Simulation summary

According to r2SCAN, ZrSnSe₄ in P3̄m1, No. 164 has a formation energy of -1.00 eV atom⁻¹. At the r2SCAN level, Sr2PdO3 in Immm shows a formation energy of -2.28 eV atom⁻¹. At the r2SCAN level, SrGeSe2 in Pmc21 shows a formation energy of -1.28 eV atom⁻¹. According to r2SCAN, Ag₂BeSnTe₄ in I4̄, No. 82 has a formation energy of -0.24 eV atom⁻¹. At the PBEsol level, zinc-blende manganese mononitride shows a formation energy of -0.41 eV atom⁻¹. At the r2SCAN level, MgZr₃Tc₂ in P4/mmm, No. 123 shows a formation energy of -0.30 eV atom⁻¹. At the HSEsol level, chalcopyrite silver indium sulfide shows a formation energy of -0.55 eV atom⁻¹. According to r2SCAN+rVV10, ZnAs in Pbca has a formation energy of -0.19 eV atom⁻¹. According to r2SCAN+rVV10, GeTa₂O₆ in C2/c, No. 15 has a formation energy of -2.73 eV atom⁻¹. According to HSE06, As₂S₅ (arsenic pentasulfide) in Pccn, No. 56 has a formation energy of -0.07 eV atom⁻¹. Measurements on As2S5 (phase not stated) find a formation enthalpy of -146 kJ/mol (298 K). At the r2SCAN level, V₆Si₅ in Ibam, No. 72 shows a formation energy of -0.57 eV atom⁻¹. Experiment gives it a formation enthalpy of -557 kJ/mol (give or take 0.021). According to PBE0, pyrochlore yttrium hafnate has a formation energy of -3.69 eV atom⁻¹. According to PBEsol, KTa₃S₆ in P6̄2m, No. 189 has a formation energy of -1.29 eV atom⁻¹. According to r2SCAN+U, V₂O₃F₃ in P1, No. 1 has a formation energy of -2.65 eV atom⁻¹. At the r2SCAN+rVV10 level, BiAsO₄ (bismuth arsenate) in I4₁/a, No. 88 shows a formation energy of -1.50 eV atom⁻¹. Measurements on BiAsO4 (phase not stated) find a formation enthalpy of -795.21 kJ/mol (298.15 K). According to r2SCANh, chalcopyrite silver aluminum telluride has a formation energy of -0.49 eV atom⁻¹. At the HSE06 level, LiBaP in P6₃/mmc, No. 194 shows a formation energy of -1.05 eV atom⁻¹. According to r2SCAN+rVV10, Sb₃AsTe₆ in P2₁/m, No. 11 has a formation energy of -0.06 eV atom⁻¹. According to HSE06, Li₂CdO₂ in P3̄m1, No. 164 has a formation energy of -1.55 eV atom⁻¹. At the r2SCAN+rVV10 level, Li₂In₂SiS₆ in Cc, No. 9 shows a formation energy of -1.04 eV atom⁻¹. According to r2SCAN, DySbO₄ in P1̄, No. 2 has a formation energy of -2.64 eV atom⁻¹. According to r2SCAN+rVV10, SbSe₂ in C2/m, No. 12 has a formation energy of -0.24 eV atom⁻¹. According to r2SCAN, SiP₄O₁₂ in Pbcn, No. 60 has a formation energy of -2.33 eV atom⁻¹. According to r2SCAN, Ti₃InC₂ in P6₃/mmc, No. 194 has a formation energy of -0.89 eV atom⁻¹. According to r2SCAN, DyCoB4 in Pbam has a formation energy of -0.61 eV atom⁻¹. According to HSE06, CuHgInTe₃ in Cm, No. 8 has a formation energy of -0.37 eV atom⁻¹. At the r2SCAN level, LiCu₂Ge in Fm3̄m, No. 225 shows a formation energy of -0.17 eV atom⁻¹. At the r2SCAN+rVV10 level, BaPdS₂ in Cmcm, No. 63 shows a formation energy of -1.45 eV atom⁻¹. According to r2SCAN+rVV10, PtGeTe in P2₁3, No. 198 has a formation energy of -0.48 eV atom⁻¹. At the r2SCAN+U level, GaTiF6 in P-1 shows a formation energy of -3.30 eV atom⁻¹. At the PBEsol level, NiGa₅ in I4/mcm, No. 140 shows a formation energy of -0.21 eV atom⁻¹. According to r2SCAN, YAuPb in F4̄3m, No. 216 has a formation energy of -0.82 eV atom⁻¹.